RbVO(P2O7) (P21/c): theory against experiment

Volume. Calculations give 14.75 Å³/atom with DFT-r2SCAN. Measurements give 14.31 Å³/atom (diffraction).